## WSe₂, Nb_{W} defect in a sheet, dopant: Nb, 8.33%
DFT (r2SCAN) results
thickness d from the bottommost to the topmost atom: 3.358 Å
⟨d⟩ from the doped site to its 6 NNs: 2.579 Å
relative change in area per atom: 0.555 %

## pyrite-type PdSb₂(0 0 1) slab, slab thickness = 12.9 Å
PET-MAD-S 1.6 (machine-learned potential) results
surface energy σ: 0.7 J/m²

## alpha-Ti (P6₃/mmc, hexagonal), Zr_{Ti} defect, 1 in every 36 substituted
DFT (r2SCAN) results
substitutional energy: 0.2 eV

## CoNi₂Si₆ (Immm, orthorhombic), Zn_{Si} defect (next to 2 Co and 2 Ni), 1 in every 24 substituted
MACE-MPA-0 (machine-learned potential) results
substitutional energy: 0.4 eV

## Sb4SeTe5 (C2/m), (010) surface, 4.2 Å film
DFT (r2SCAN) results
electron affinity (EA): 3.5 eV

## Cs₂O(112̄0) slab (R3̄m, rhombohedral), slab thickness = 6.4 Å
HSE06@PBE results
ionization potential: 3.3 eV

## AgNO₂ (Imm2, orthorhombic)
rVV10 results
volume per atom: 14 Å^3/atom
lab value: volume 14.10 Å³/atom (diffraction)

## NbVN₂(112̄0) slab (P6̄m2, hexagonal), slab thickness = 7.2 Å
DFT-PBEsol results
work function φ: 4.0 eV

## hexagonal diamond Si (P63/mmc), (0001) surface, 12.7 Å film, hydrogen-capped
HSE06@PBE results
ionization potential: 4.9 eV

## W₂MoSi₆ (C2/m, monoclinic)
DFT-PBEsol results
D(E) averaged from about 0.4 eV below to about 0.4 eV above EF: 0.125 states/eV per atom

## V₂SiN₂S₂ (P6̄m2, hexagonal), C_{N} defect (3-fold site), (0001) biaxial strain ε∥ = -2.4% (ordered-cell indexing), 1 of 8 sublattice sites
DFT (r2SCAN) results
computed E_gap (HOMO-LUMO): 0.000 eV

## B2 RuSi(1 1 0) slab, slab thickness = 16.5 Å
DFT-PBEsol results
D(E) averaged from about 0.2 eV below to about 0.2 eV above EF: 0.310 states/eV per atom